Calculated properties

With vdW-DF-C09, we obtain for trigonal Bi2NiZn [P-3m1] a c13 of 54.70 GPa, a c33 of 122.0 GPa, a c44 of 39.92 GPa, a Voigt-Reuss-Hill Poisson ratio ν_VRH of 0.314, a polycrystalline longitudinal sound velocity of 3.455 km/s and a transverse wave speed cT in a polycrystalline solid of 1.799 km/s.
Calculations on orthorhombic Cu4FeLaSn [Pnma] with PBE yield a largest atomic spin magnetic moment of 2.610 μ_B.
Calculations on monoclinic GeHfSi7Ti7 [Pm] (P = 1.5 GPa) with r²SCAN yield a largest Hf–ligand distance in the first coordination shell of 2.831 Å and a volume change of -0.960 %.
With SevenNet-0 (machine-learned potential), we obtain for trigonal F6Hg2Sn [P-31m] a volume per atom of 18 Å3/atom.
With GW (G0W0@PBEsol), we obtain for w-BN [P63mc] (-0.75% biaxial strain in the (0001) plane) a calculated min. direct gap of 10.32 eV. In the lab, BN (hexagonal (layered), P63/mmc) shows a smallest direct gap of 6.42 eV (film, 300 K, photocurrent excitation spectroscopy).
Calculations on monoclinic Mo2Se7TeW2 [Cm] (biaxially strained by +0.75% in the (100) plane) with GFN1-xTB (tight binding) (remark: doubtful: it relaxed to a cell whose proportions differ from the given one's by over 8%) yield a volume per atom of 20 Å3/atom.
Calculations on rhombohedral AlO3Y [R-3c] with AM05 (remark: doubtful: it includes the strain energy of another functional's geometry) yield a relative total energy (Pm-3m phase taken as zero) of -104.2 meV atom⁻¹.
With r²SCAN, we obtain for eta-Cu2In a density of states N(E) averaged over approximately EF ± 0.2 eV of 0.200 states/eV per atom.